DFT results

compound	symmetry	system	method	calculated electronic band gap [eV]	experiment
CoMoSi	P-62m	-0.75% uniaxial strain along [11-20]	WC	0.00	-
Sb2Te3	R-3m	at 3 GPa	PBE+D3	0.00	Sb2Te3 (rhombohedral, R-3m) at ambient pressure: band gap 0.3 eV
rock-salt ClCs	-	at 1.5 GPa	GW (G₀W₀@LDA)	7.65	ClCs (Pm-3m) at ambient pressure: band gap 8.3 eV
Ca3Ga8	Immm	+2% biaxial strain in the (001) plane, other dimensions held	PBE+D3	0.00	-
CdS	P63mc	on the lattice of CdSe	HSE06@PBE	1.76	unstrained CdS (P63mc): band gap 2.4 eV (295 K)
BaO6SrZr2	R3m	-	DFT-PBE	3.45	-
ordered ZnS0.75Te0.25	P3m1	-	GW (G₀W₀@PBE)	1.15	-
phenacite-type Ge3N4	-	+2% biaxial strain in the (0001) plane	BLYP	1.18	-
ordered Cd0.5Zn0.5S	R3m	-1% biaxial strain in the (0001) plane	mBJ	2.80	-
As2B3GaN2	Pmm2	at 8 GPa	HSEsol	0.72	-
HfSnO4	Cmmm	at 8 GPa	r2SCAN+rVV10	3.26	-
Ag3AuI4	P3m1	-1.5% biaxial strain in the (0001) plane, other dimensions held	PBE+D3(BJ)	0.92	-